Computed values

Q: What does r2SCAN+rVV10 give for triclinic C12H19N5O2 (P-1)?
A: The V/N is 7.8 Å^3/atom.

Task: estimate the r2SCAN+rVV10 result for triclinic C8H5Cl2NO2S4 (P-1).
Answer: V/N 13.9 Å^3/atom
Experiment gives C8H5Cl2NO2S4 (P-1) a volume of 14.67 Å³/atom (293 K, diffraction).

Task: estimate the r2SCAN result for tetragonal ScIr2Zn (P4/mmm).
Answer: V/N 15.0 Å^3/atom

Q: What does r2SCAN+U+rVV10 give for triclinic cobalt(II) hexafluoroantimonate (CoSb2F12) (P-1)?
A: The V/N is 12.8 Å^3/atom.

Task: estimate the r2SCAN result for Ag8Au3 (C2/m).
Answer: V/N 17.3 Å^3/atom

Q: What does r2SCAN+rVV10 give for triclinic C12H9Cl4N2O2 (P-1)?
A: The V/N is 11.2 Å^3/atom.

Q: What does r2SCAN give for CsTc(O2)2NCl (P212121)?
A: The V/N is 19.7 Å^3/atom.
In experiments on CsTc(O2)2NCl (P212121), the volume is 19.44 Å³/atom (diffraction).

Task: estimate the r2SCAN+rVV10 result for monoclinic (BBrCl2)(BBr3) (Pm).
Answer: V/N 28.4 Å^3/atom

Q: What does r2SCAN give for orthorhombic potassium difluoroiodate (KIO2F2) (Pca2_1)?
A: The V/N is 17.5 Å^3/atom.
Experiment gives it a volume of 17.53 Å³/atom (diffraction).

Task: estimate the r2SCAN result for tetragonal TbRhIn5 (P4/mmm).
Answer: V/N 22.8 Å^3/atom
When it is measured, the volume is 22.48 Å³/atom (293 K, diffraction).

Q: What does r2SCAN give for hexagonal Ba2Au3Sn6 (P-62m)?
A: The V/N is 28.0 Å^3/atom.

Task: estimate the r2SCAN result for tetragonal CaLaMg2 (P4/mmm).
Answer: V/N 31.7 Å^3/atom

Task: estimate the r2SCAN+rVV10 result for Cs2(O2)Cl (C2/m).
Answer: V/N 26.1 Å^3/atom

Task: estimate the r2SCAN+U result for SrCoO3 (Pna21).
Answer: V/N 12.2 Å^3/atom
In experiments on SrCoO3 (Pm-3m), the volume is 11.23 Å³/atom (diffraction).

Task: estimate the r2SCAN+rVV10 result for orthorhombic GeSbS (Pnna).
Answer: V/N 28.9 Å^3/atom

Q: What does r2SCAN+rVV10 give for monoclinic C4H10Cl2CuN2O4 (C2/c)?
A: The V/N is 9.8 Å^3/atom.
Experimentally, it has a volume of 10.11 Å³/atom (120 K, diffraction).

Q: What does r2SCAN+rVV10 give for monoclinic Cs2TmNpSe4 (P2/m)?
A: The V/N is 32.5 Å^3/atom.

Q: What does r2SCAN give for FeZn3 (P63/mmc)?
A: The V/N is 13.1 Å^3/atom.

Q: What does r2SCAN give for orthorhombic Ti2Ga3Al3 (Pmmm)?
A: The V/N is 15.3 Å^3/atom.

Q: What does r2SCAN+rVV10 give for monoclinic C28H18Br4CuF2N2O2 (C2)?
A: The V/N is 11.2 Å^3/atom.

Q: What does r2SCAN give for La5Fe2Bi (Fmmm)?
A: The V/N is 30.5 Å^3/atom.

Task: estimate the r2SCAN+rVV10 result for monoclinic TlMnPuS3 (P2_1/m).
Answer: V/N 26.4 Å^3/atom

Task: estimate the r2SCAN result for Y6SiAs2S3 (C2/m).
Answer: V/N 23.1 Å^3/atom

Q: What does r2SCAN+rVV10 give for monoclinic tetrafluorobenzene (C6H2F4) (C2/c)?
A: The V/N is 10.6 Å^3/atom.